At the r²SCAN+rVV10 level, the (312) surface plane of MgZn4Te5 in I-4 (atoms: as cut) shows an E_vac − E_VBM (semilocal DFT) of 5.13 eV and a χ (semilocal DFT) of 3.07 eV.
At the r²SCAN+rVV10 level, the (001) surface plane of Sr3Al2O6 in P21 (remark: about 1.4 eV more on a face of like energy) shows an E_vac − E_VBM (semilocal DFT) of 4.01 eV and a χ (semilocal DFT) of 0.54 eV.
According to r²SCAN+rVV10, the (31-1) surface plane of BiO2 in C2/c (against: water) (remark: a learned potential puts a cut that couldn't be used 0.19 J/m² lower) has an E_vac − E_VBM (semilocal DFT) of 7.31 eV and a χ (semilocal DFT) of 5.68 eV.
According to r²SCAN, the (100) surface plane of Sr2GaO3Br in P4/nmm (atoms: as cut) has an E_vac − E_VBM (semilocal DFT) of 4.71 eV and a χ (semilocal DFT) of 1.76 eV.
According to r²SCAN+rVV10, the (101) surface plane of HgCd2S3 in Cc has an E_vac − E_VBM (semilocal DFT) of 6.01 eV and a χ (semilocal DFT) of 5.07 eV.
According to r²SCAN+rVV10, the (110) surface plane of MgHgS2 in I-42d has an E_vac − E_VBM (semilocal DFT) of 6.35 eV and a χ (semilocal DFT) of 4.66 eV.
At the r²SCAN+rVV10 level, the (010) surface plane of MgGa2SiN4 in Pmn21 (atoms: as cut) shows an E_vac − E_VBM (semilocal DFT) of 6.04 eV and a χ (semilocal DFT) of 2.44 eV.
As measured, the (110) surface of ZnTe (F-43m) has an ionisation energy of 5.76 eV ((110) face). As measured, ZnTe (F-43m) has an electron affinity of 3.53 eV. At the r²SCAN+rVV10 level, the (110) surface of ZnTe in F-43m shows an E_vac − E_VBM (semilocal DFT) of 5.36 eV and a χ (semilocal DFT) of 3.53 eV.